DFT results

Task: estimate the DFT (r2SCAN) result for a Sb dopant on a Ge site (site 3 of 3) in 6H-GeC (1 in 18).
Answer: computed widest band gap in the vicinity of the Fermi level 2.030 eV and computed gap between the highest occupied and lowest unoccupied levels 0.000 eV

Q: What does DFT (PBE) give for trigonal HfSSe (P3m1) (under +1% of biaxial strain in the (0001) plane)?
A: The computed widest band gap in the vicinity of the Fermi level is 0.752 eV and the computed gap between the highest occupied and lowest unoccupied levels is 0.752 eV.

Q: What does DFT (PBE) give for a neutral O vacancy (site 6 of 8) in LaScTa2O8 (Cm) (24-atom cell)?
A: The computed widest band gap in the vicinity of the Fermi level is 2.432 eV and the computed gap between the highest occupied and lowest unoccupied levels is 0.693 eV.

Q: What does HSE06@PBE give for Pb substituting for Ga (site 1 of 3) in GaBN2 (P3m1) (1 in 12)?
A: The computed widest band gap in the vicinity of the Fermi level is 1.152 eV, the computed gap between the highest occupied and lowest unoccupied levels is 1.095 eV, the net μ_spin per cell is 1 μB and the largest single-site spin moment (m_max) is 0.156 μB.

Task: estimate the HSE06@PBE result for a N dopant on an O site (4-fold site) in fergusonite YNbO₄ (12.5% N).
Answer: computed widest band gap in the vicinity of the Fermi level 2.646 eV, computed gap between the highest occupied and lowest unoccupied levels 1.664 eV, net μ_spin per cell 1 μB and largest single-site spin moment (m_max) 0.247 μB
Experiment gives undoped YNbO4 (C2/c) a band gap of 4.1 eV.

Q: What does hybrid DFT (HSE06) give for a neutral O vacancy (next to 2 Ti) in Pb2HfTiO6 (Pm) (30-atom cell)?
A: The computed widest band gap in the vicinity of the Fermi level is 1.822 eV and the computed gap between the highest occupied and lowest unoccupied levels is 1.560 eV.

Task: estimate the hybrid DFT (HSE06) result for rhombohedral Ga₇Te₁₀ (R32).
Answer: computed widest band gap in the vicinity of the Fermi level 1.672 eV and computed gap between the highest occupied and lowest unoccupied levels 1.672 eV

Q: What does r2SCAN0 give for N substituting for O (site 3 of 6) in MgZn2O3 (P3m1) (16.7% N)?
A: The computed widest band gap in the vicinity of the Fermi level is 0.495 eV, the computed gap between the highest occupied and lowest unoccupied levels is 0.000 eV, the net μ_spin per cell is 1 μB and the largest single-site spin moment (m_max) is 0.734 μB.
Experiment gives MgZn2O3 (alloy, P63mc) a band gap of 3.99 eV (film, optical transmission).

Q: What does DFT (r2SCAN) give for a Cr dopant on a Mo site in hexagonal MoWS₄ (P6̄m2) (1 in 4) (remark: doubtful)?
A: The computed widest band gap in the vicinity of the Fermi level is 0.646 eV and the computed gap between the highest occupied and lowest unoccupied levels is 0.646 eV.
Experiment gives undoped MoWS4 (alloy, P63/mmc) a band gap of 1.4 eV (photoluminescence at ambient conditions).

Task: estimate the DFT (PBE) result for trigonal SnSi₄C₅ (P3m1).
Answer: computed widest band gap in the vicinity of the Fermi level 0.981 eV and computed gap between the highest occupied and lowest unoccupied levels 0.981 eV

Task: estimate the HSEsol result for a vanadium dopant on a Hf site in a sheet of HfSTe (under +2% of biaxial strain in its plane, 8.33% V) (remark: doubtful: the k-mesh, or the interpolation on it, may be too coarse).
Answer: computed widest band gap in the vicinity of the Fermi level 0.449 eV, computed gap between the highest occupied and lowest unoccupied levels 0.112 eV, net μ_spin per cell 5 μB and largest single-site spin moment (m_max) 2.535 μB

Q: What does HSE06@PBE give for a C dopant on a N site (site 3 of 8) in monoclinic SnGeSi₄N₈ (Pm) (1 in 16) (remark: doubtful)?
A: The computed widest band gap in the vicinity of the Fermi level is 2.119 eV.

Q: What does DFT (r2SCAN) give for a neutral Ca-site vacancy (3-fold site) in orthorhombic Ca₂Si (Pnma) (24-atom cell) (remark: doubtful: the moment doesn't fit the electron count, so bands are partly filled on this k-mesh)?
A: The computed widest band gap in the vicinity of the Fermi level is 0.544 eV and the computed gap between the highest occupied and lowest unoccupied levels is 0.000 eV.
When undoped Ca2Si (Pnma) is measured, the band gap is 0.9 eV (298 K).

Q: What does HSEsol give for a neutral O-site vacancy (next to 1 Cu and 3 Ga) in trigonal Cu₂GaAlO₄ (P3̄m1) (32-atom cell)?
A: The computed widest band gap in the vicinity of the Fermi level is 2.677 eV and the computed gap between the highest occupied and lowest unoccupied levels is 2.677 eV.
In the lab, undoped CuAl0.5Ga0.5O2 (alloy, R-3m) shows a band gap of 2.84 eV (optical absorption).

Task: estimate the DFT (LDA) result for Cl substituting for O (site 6 of 6) in CaZnO2 (P3m1) (16.7% Cl) (remark: doubtful).
Answer: computed widest band gap in the vicinity of the Fermi level 0.979 eV

Task: estimate the HSE06@PBE result for a sheet of Sb2S2BrI.
Answer: computed widest band gap in the vicinity of the Fermi level 2.497 eV and computed gap between the highest occupied and lowest unoccupied levels 2.497 eV

Task: estimate the rev-vdW-DF2 result for hexagonal NaLiBa₂As₂ (P6̄2m).
Answer: computed widest band gap in the vicinity of the Fermi level 0.649 eV and computed gap between the highest occupied and lowest unoccupied levels 0.649 eV

Q: What does PBE0 give for hexagonal GaBS₂ (P6̄m2)?
A: The computed widest band gap in the vicinity of the Fermi level is 3.131 eV and the computed gap between the highest occupied and lowest unoccupied levels is 3.131 eV.

Q: What does DFT (r2SCAN) give for an Al dopant on a Si site (site 1 of 2) in monoclinic GeSi₃O₈ (C2) (1 in 6)?
A: The computed widest band gap in the vicinity of the Fermi level is 5.177 eV and the computed gap between the highest occupied and lowest unoccupied levels is 0.085 eV.

Q: What does DFT (PBEsol) give for Ge substituting for P in InAlPAs (P3m1) (1 in 9)?
A: The computed widest band gap in the vicinity of the Fermi level is 0.561 eV and the computed gap between the highest occupied and lowest unoccupied levels is 0.000 eV.

Task: estimate the DFT (PBEsol) result for a neutral Y vacancy in Y2O3 (P6/mmm) (30-atom cell).
Answer: computed widest band gap in the vicinity of the Fermi level 2.580 eV and computed gap between the highest occupied and lowest unoccupied levels 0.000 eV
As measured, undoped Y2O3 (cubic, Ia-3) has a band gap of 5.6 eV.

Task: estimate the r2SCANh result for a Ge dopant on an Al site (4-fold site) in θ-Al₂O₃ (8.33% Ge).
Answer: computed widest band gap in the vicinity of the Fermi level 2.802 eV, computed gap between the highest occupied and lowest unoccupied levels 1.310 eV, net μ_spin per cell 1 μB and largest single-site spin moment (m_max) 0.180 μB
Experiment gives undoped Al2O3 (θ, C2/m) a band gap of 7.4 eV.

Q: What does HSE06@PBE give for a N dopant on an O site (site 3 of 3) in monoclinic GeSi₂O₆ (C2) (2.78% N) (remark: doubtful)?
A: The computed widest band gap in the vicinity of the Fermi level is 3.109 eV.

Q: What does PBE0@PBE give for neutral Ga on the Al site in trigonal Ga₃AlP₄ (P3m1) (32-atom cell)?
A: The computed widest band gap in the vicinity of the Fermi level is 2.823 eV and the computed gap between the highest occupied and lowest unoccupied levels is 2.823 eV.

Q: What does HSE06@PBE give for Ge3Si3N8 (P-6)?
A: The computed widest band gap in the vicinity of the Fermi level is 4.769 eV and the computed gap between the highest occupied and lowest unoccupied levels is 4.769 eV.

Task: estimate the AM05 result for a neutral O vacancy (site 1 of 4) in SiO2 (P21) (36-atom cell).
Answer: computed widest band gap in the vicinity of the Fermi level 5.942 eV and computed gap between the highest occupied and lowest unoccupied levels 5.942 eV
As measured, undoped SiO2 (phase not stated) has a band gap of 8.95 eV.

Q: What does hybrid DFT (HSE06) give for Ga substituting for Cd in a sheet of CdBr2 (1 in 12)?
A: The computed widest band gap in the vicinity of the Fermi level is 2.173 eV, the computed gap between the highest occupied and lowest unoccupied levels is 1.093 eV, the net μ_spin per cell is 1 μB and the largest single-site spin moment (m_max) is 0.402 μB.

Task: estimate the rev-vdW-DF2 result for a Bi dopant on a Ge site in monoclinic GeS₂ (C2/m) (1 in 12).
Answer: computed widest band gap in the vicinity of the Fermi level 1.226 eV and computed gap between the highest occupied and lowest unoccupied levels 0.070 eV
Measurements on undoped GeS2 (phase not stated) find a band gap of 3.4 eV.

Q: What does mBJ give for monoclinic Al₃PSb₂ (Cm)?
A: The computed widest band gap in the vicinity of the Fermi level is 1.495 eV and the computed gap between the highest occupied and lowest unoccupied levels is 1.495 eV.

Task: estimate the PBE0 result for orthorhombic Ga₂AlP₂Sb (Imm2) (under -2.25% of biaxial strain in the (001) plane ({001} on the underlying tetragonal axes)).
Answer: computed widest band gap in the vicinity of the Fermi level 2.058 eV and computed gap between the highest occupied and lowest unoccupied levels 2.058 eV

Task: estimate the PBE0 result for a Se dopant on a S site (site 2 of 5) in a sheet of Hf₂Zr₃S₁₀ (1 in 20).
Answer: computed widest band gap in the vicinity of the Fermi level 2.692 eV and computed gap between the highest occupied and lowest unoccupied levels 2.692 eV

Task: estimate the HSE06@PBE result for wurtzite GaN.
Answer: computed widest band gap in the vicinity of the Fermi level 3.201 eV and computed gap between the highest occupied and lowest unoccupied levels 3.201 eV
As measured, GaN (P63mc) has a band gap of 3.4 eV (wurtzite, at Γ).